We ran MS-PBEl on MnP-type ZrTe (at 3 gigapascals) and found that its volume is 23.6 Å³ per atom. Experiment gives ZrTe (Pnma) at ambient pressure a volume of 24.20 Å³/atom (293 K, diffraction).
We ran PBEsol on Ca3Ni8In (R3m) and found that its volume is 14.3 Å³ per atom.
We ran LDA on ScPt2Cd (P4/mmm) and found that its volume is 16.4 Å³ per atom.
We ran MS1 on GaAlAu2Ti2 (No. 115) and found that its volume is 18.5 Å³ per atom.
We ran r²SCAN+D3(BJ) on VTiZr2S8 (No. 164) and found that its volume is 20.5 Å³ per atom.
We ran MACE-MPA-0 (machine-learned potential) on Zr4HgC2Bi (No. 187) and found that its volume is 18.4 Å³ per atom.
We ran HSE06 on scheelite ZrGeO4 (-1.5% isotropic strain within the (001) plane) and found that its volume is 10.2 Å³ per atom. Measurements on unstrained ZrGeO4 (I41/a) find a volume of 10.41 Å³/atom (diffraction).
We ran LDA on BeTe (No. 216) and found that its volume is 21.4 Å³ per atom.
We ran r2SCAN on ScB3N4 (No. 215) and found that its volume is 7.8 Å³ per atom.
When Cu2Ti4W2Ta (No. 12) is calculated with EAM (force field) (remark: doubtful: it relaxed to a cell whose proportions differ from the given one's by over 8%), the volume is 16.4 Å³ per atom.
When GaPtTi4 (No. 97) (+2.4% isotropic strain within the (110) plane) is calculated with SevenNet-l3i5 (machine-learned potential), the volume is 17.1 Å³ per atom.
When BeCdHgSe3 (P3m1) (-1% biaxial strain in the (0001) plane) is calculated with PBEsol, the volume is 24.2 Å³ per atom.
When MoTiZrO6 (No. 8) is calculated with PET-OMat-S (machine-learned potential), the volume is 11.0 Å³ per atom.
We ran SevenNet-l3i5 (machine-learned potential) on Nb3Ta5 (No. 123) and found that its volume is 18.3 Å³ per atom.
We ran MACE-MPA-0 (machine-learned potential) on ZrBaGeO5 (No. 15) and found that its volume is 15.6 Å³ per atom.
When Bi3Ag4Mg4Sb (No. 107) is calculated with LDA, the volume is 22.1 Å³ per atom.
We ran PBEsol on Cd2HgSe2Te (Cm) and found that its volume is 30.4 Å³ per atom.
We ran HSE06 on Cu4Sc2SiGeC2 (No. 38) and found that its volume is 13.5 Å³ per atom.
When BiAgS2 (No. 99) is calculated with MACE-MPA-0 (machine-learned potential), the volume is 24.0 Å³ per atom. Measurements on BiAgS2 (P-3m1) find a volume of 22.79 Å³/atom (diffraction).
When Pb5S2SeTe2 (C2/m) is calculated with r2SCAN, the volume is 30.3 Å³ per atom.
When Au3Na2KAsP (No. 1) is calculated with PET-OMat-S (machine-learned potential), the volume is 24.5 Å³ per atom.
We ran r2SCAN on Cd4S3Se (No. 26) and found that its volume is 26.3 Å³ per atom.
We ran PBEsol on Mo3Ti5C2N2 (No. 5) and found that its volume is 12.4 Å³ per atom.
We ran HSE12s on TaMo3Rh2Co2 (Fmm2) and found that its volume is 13.7 Å³ per atom.
We ran OFR2 on CuNb2CS2 (No. 156) and found that its volume is 14.5 Å³ per atom.
We ran PBEsol on Cu2CdSiS2Se2 (Fmm2) and found that its volume is 20.3 Å³ per atom.
We ran PET-OMat-S (machine-learned potential) on BiTi2ScO6 (No. 107) and found that its volume is 14.8 Å³ per atom.
We ran MACE-MPA-0+D3(BJ) (machine-learned potential) on Mg2SO4 (No. 13) and found that its volume is 14.6 Å³ per atom.
When AgHS (Pmc21) is calculated with PET-OMAD-S+D3(BJ) (machine-learned potential), the volume is 15.5 Å³ per atom.
We ran r2SCAN on Sr2Pt4Ga3Al (P-4m2) (+2% uniaxial strain along [001]) and found that its volume is 19.6 Å³ per atom.
When GaHfZrC (No. 156) is calculated with HSE06, the volume is 16.6 Å³ per atom.
We ran SevenNet-0 (machine-learned potential) on Gd2TaNbO8 (P2) and found that its volume is 13.0 Å³ per atom.